Computed values

At the r²SCAN+rVV10 level, C6H16Br4CuN2 (P-1) shows a theoretical least direct gap of 0.84 eV.
At the HSE06 hybrid DFT level, PbRbS4Ta (P2_1/m) shows a theoretical least direct gap of 3.43 eV, a theoretical band gap with spin-orbit coupling of 3.04 eV and a theoretical least direct gap with spin-orbit coupling of 3.09 eV.
According to HSE06 hybrid DFT, BrCa6I2N3 (P-3m1) has a theoretical least direct gap of 3.49 eV, a theoretical band gap with spin-orbit coupling of 3.17 eV and a theoretical least direct gap with spin-orbit coupling of 3.27 eV.
At the r2SCAN meta-GGA level, CaO8PtV2 (P-3m1) shows a theoretical least direct gap of 2.30 eV and a theoretical band gap with spin-orbit coupling of 2.12 eV.
At the HSE06 hybrid DFT level, K2CeNpTe4 (P2/m) shows a theoretical least direct gap of 1.96 eV.
According to HSE06 hybrid DFT, CsRbSe2SiTe (C2/m) has a theoretical least direct gap of 2.71 eV, a theoretical band gap with spin-orbit coupling of 2.43 eV and a theoretical least direct gap with spin-orbit coupling of 2.56 eV.
At the HSE06 hybrid DFT level, BF3 (P2_1/c) shows a theoretical least direct gap of 11.10 eV and a theoretical band gap with spin-orbit coupling of 10.93 eV.
At the GW (G₀W₀@r²SCAN) level, LaYO2(O2) (Cm) shows a theoretical least direct gap of 6.28 eV, a quasiparticle weight at valence top of 0.77, a quasiparticle weight at conduction bottom of 0.82, a theoretical band gap with spin-orbit coupling of 6.15 eV and a theoretical least direct gap with spin-orbit coupling of 6.27 eV.
At the r2SCAN meta-GGA level, TlUO3F (P21/m) shows a theoretical least direct gap of 2.11 eV and a theoretical band gap with spin-orbit coupling of 1.70 eV.
At the HSE06 hybrid DFT level, AuLaO3Sr (Cmcm) shows a theoretical least direct gap of 3.50 eV, a theoretical band gap with spin-orbit coupling of 3.22 eV and a theoretical least direct gap with spin-orbit coupling of 3.38 eV.
At the GW (G₀W₀@r²SCAN) level, Ca2FeN2 (C2/m) shows a theoretical least direct gap of 1.54 eV, a theoretical band gap with spin-orbit coupling of 1.28 eV, a quasiparticle weight at valence top of 0.70 and a quasiparticle weight at conduction bottom of 0.74.
At the HSE06 hybrid DFT level, FeTe2V (P2_1/c) shows a theoretical least direct gap of 0.55 eV.
At the HSE06 hybrid DFT level, CrO6PbPu (P-31c) shows a theoretical least direct gap of 1.76 eV.
At the HSE06 hybrid DFT level, EuGe2LaO7 (C2) shows a theoretical least direct gap of 3.81 eV.
At the HSE06 hybrid DFT level, CrLaO6Po (P-31c) shows a theoretical least direct gap of 2.12 eV and a theoretical band gap with spin-orbit coupling of 2.08 eV.
According to HSE06 hybrid DFT, Ac2O2S (P-3m1) has a theoretical least direct gap of 4.23 eV, a theoretical band gap with spin-orbit coupling of 4.01 eV and a theoretical least direct gap with spin-orbit coupling of 4.15 eV.
According to HSE06 hybrid DFT, IMnSbSe2 (C2/m) has a theoretical least direct gap of 1.90 eV and a theoretical band gap with spin-orbit coupling of 1.71 eV.
According to HSE06 hybrid DFT, CrO (Cccm) has a theoretical least direct gap of 2.84 eV.
At the HSE06 hybrid DFT level, BaBr6Tc (C2/m) shows a theoretical least direct gap of 2.38 eV.
According to HSE06 hybrid DFT, C12H16CoN2O6 (C2/c) has a theoretical least direct gap of 4.09 eV.
According to HSE06 hybrid DFT, NaLiTi2O4 (P1) has a theoretical least direct gap of 1.77 eV.
At the HSE06 hybrid DFT level, C11H15CrN2O10 (C2/c) shows a theoretical least direct gap of 3.59 eV.
According to HSE06 hybrid DFT, GeSe (I4/m) has a theoretical least direct gap of 1.73 eV and a theoretical band gap with spin-orbit coupling of 1.51 eV. When GeSe (Pnma) is measured, the smallest direct gap is 1.15 eV (single crystal, room-temperature absorption). When GeSe (orthorhombic, Pnma) is measured, the band gap is 1.16 eV.
At the HSE06 hybrid DFT level, AtBa2Br3 (P-4m2) shows a theoretical least direct gap of 4.82 eV, a theoretical band gap with spin-orbit coupling of 4.09 eV and a theoretical least direct gap with spin-orbit coupling of 4.18 eV.